How well do first-principles methods describe C4H21NO6 (P21/m)?

Volume: calculated: CHGNet 0.3.0+D3(BJ) (machine-learned potential) 7.755 Å³/atom; r2SCAN+D4 7.658 Å³/atom; optB88-vdW 7.628 Å³/atom; r2SCAN+rVV10 7.53 Å³/atom | measured: 8.33 Å³/atom (150 K, diffraction)